Simulation summary

* titanium monosulphide in P-6m2: DFT-LDA volume 14.1 Å³ per atom; vs experiment: TiS (R-3m): volume 14.86 Å³/atom (diffraction)
* MoSiC2 in P3m1: MACE-MPA-0 (machine-learned potential) volume 11.7 Å³ per atom
* Zr2Ir in I4/mcm: optB88-vdW volume 20.3 Å³ per atom
* PtPd3Si3Ge in Cc: r²SCAN volume 15.2 Å³ per atom
* PtPdCo2 in Pmmm: EAM (force field) volume 13.0 Å³ per atom
* InAl2As3 in I-4m2: GFN1-xTB (tight binding) (remark: doubtful: it relaxed to a cell whose proportions differ from the given one's by over 8%) volume 23.0 Å³ per atom
* Rb2AgInBr5Cl in I4mm: PET-MAD-S 1.6 (machine-learned potential) volume 32.2 Å³ per atom
* tetrachlorotitanium in P2/c: DFT-LDA volume 22.1 Å³ per atom; vs experiment: TiCl4 (P21/c): volume 29.62 Å³/atom (150 K, diffraction)
* CoNiSi4 in I4_1/amd: MACE-MPA-0 (machine-learned potential) volume 13.1 Å³ per atom
* α-gallium sesquioxide: SevenNet-l3i5 (machine-learned potential) volume 10.1 Å³ per atom; vs experiment: Ga2O3 (C2/m): volume 10.44 Å³/atom (273 K, diffraction)
* CaAgZn in C2/m: GGA-PBEsol volume 21.1 Å³ per atom
* Li2PbTa2O7 in I4/mmm: MACE-MPA-0 (machine-learned potential) volume 12.5 Å³ per atom
* sodium orthotitanate in P-1: SevenNet-0 (machine-learned potential) volume 14.5 Å³ per atom
* Al3Zn in Pm-3m: PET-MAD-S 1.6 (machine-learned potential) volume 15.8 Å³ per atom
* BaSrZrMnO6 in Pmmm: PET-OMat-S (machine-learned potential) (remark: not the ground state) volume 13.5 Å³ per atom
* TiTaSi4 in F222: PET-MAD-S 1.6 (machine-learned potential) volume 14.1 Å³ per atom
* PtNiSi2 in P4mm: GGA-PBEsol volume 12.9 Å³ per atom
* MgScB4 in Immm: DFT-LDA volume 9.4 Å³ per atom
* NbV3O8 in P2/m: SevenNet-0 (machine-learned potential) volume 11.0 Å³ per atom
* CsSnI2Cl in P4/mmm: optB88-vdW volume 44.7 Å³ per atom
* Ti2ZrSe4Te2 in C2/m: rev-vdW-DF2 volume 25.2 Å³ per atom
* PbGe3Te4 in Cm: PET-OMat-S (machine-learned potential) volume 30.3 Å³ per atom
* 3R-MoS2 in R3m: PBE+D3(BJ) volume 17.2 Å³ per atom; vs experiment: volume 17.73 Å³/atom (diffraction)
* Sn2SiGeO8 in Imm2: MACE-MPA-0+D3(BJ) (machine-learned potential) volume 10.5 Å³ per atom
* CaCu5-type lanthanum pentanickel: optB88-vdW volume 14.3 Å³ per atom; vs experiment: volume 14.42 Å³/atom (diffraction)
* Ge2Sb2Se5 in Cm: GGA-PBEsol volume 25.4 Å³ per atom
* KSbSe2 in P2/c: GGA-PBE volume 34.6 Å³ per atom; vs experiment: KSbSe2 (P-1): volume 30.48 Å³/atom (diffraction)
* InAlO3 in Cm: GGA-PBEsol volume 11.4 Å³ per atom
* BaCuRuAs2 in I-4m2: GGA-PBE volume 21.7 Å³ per atom
* Pt in Fm-3m: PET-OMat-S (machine-learned potential) volume 15.6 Å³ per atom; vs experiment: volume 15.09 Å³/atom (diffraction)
* WGeSi in I4mm: PET-MAD-S 1.6 (machine-learned potential) volume 14.2 Å³ per atom
* YTaO4 in P21: MACE-MPA-0 (machine-learned potential) volume 12.3 Å³ per atom; vs experiment: YTaO4 (P2/c): volume 12.21 Å³/atom (diffraction)